Calculated properties

compound; method; heat of formation [eV per atom]; experiment
barite-type rubidium perchlorate; DFT-r2SCAN; -0.73; formation enthalpy -437.2 kJ/mol (298.15 K, evaluated thermochemical table)